Computed values

- ferrous metasilicate in #61: HSE06 volume 11.2 Å³ per atom; vs lab value: volume 10.94 Å³/atom (297 K, diffraction)
- Ag3Ba4Ge20 in #223: revPBE+D3 ΔHf -0.28 eV atom⁻¹
- IrEuGe3 in #107: AM05 volume 19.2 Å³ per atom
- orthoferrite ytterbium ferrite in #62: revPBE (remark: in its own antiferromagnetic order) net magnetization 0.00 μB/atom; vs lab value: saturation moment per atom 0.009 μB (orthoferrite, in a saturating field, weak ferromagnetic moment of canted antiferromagnet)
- barium hexaboride in #221: r2SCANh ΔHf -0.51 eV atom⁻¹; vs lab value: formation enthalpy -79.6 kcal/mol (298 K)
- Co3V in #194: r2SCAN spin magnetic moment of V 1.20 μ_B
- β-manganese(II) sulfide in #216: BEEF-vdW (remark: without LO-TO splitting) highest phonon wavenumber at q = 0 (without LO–TO splitting) 266 cm^-1; vs lab value: MnS (rock salt, Fm-3m): highest zone-centre phonon 185 cm⁻¹ (infrared reflectance)
- MoF5 in C2/m: BEEF-vdW a-axis length 9.836 Å, unit-cell edge length b 14.536 Å, cell parameter along the c axis 5.355 Å, β angle 93.73 °; vs lab value: a = 9.65, b = 14.245, c = 5.31 Å (293 K, powder XRD, on the paper's own axes)
- Bi3TeO9B in #173, at the r²SCAN equilibrium geometry: G₀W₀@r2SCAN calculated band gap 4.52 eV
- PbTl4Te3 in #140, r2SCAN+rVV10 optimized structure: QSGW with the vertex calculated band gap 0.80 eV; vs lab value: band gap 0.19 eV (tetragonal, single crystal, ellipsometry / UV-vis diffuse reflectance)
- grossite calcium dialuminate: SCAN calculated band gap 4.74 eV
- Ba2YInSe5 in Cmc21: r2SCANh ΔHf -1.98 eV atom⁻¹
- NaYbP2S6 in P-1: r2SCAN+D3 calculated band gap 0.00 eV
- monoclinic copper germanium sulfide: HSEsol elastic tensor component C33 151 GPa, elastic tensor component C44 32.5 GPa, elastic tensor component C66 42.1 GPa
- Ru2USi2 in #139: PBE+D3 (remark: without LO-TO splitting) highest phonon wavenumber at q = 0 (without LO–TO splitting) 470 cm^-1; vs lab value: highest zone-centre phonon 434 cm⁻¹ (body-centred tetragonal, single crystal, 300 K, Raman scattering)
- EuKGeS4 in #4: revPBE+D3 spin magnetic moment of Eu 6.38 μ_B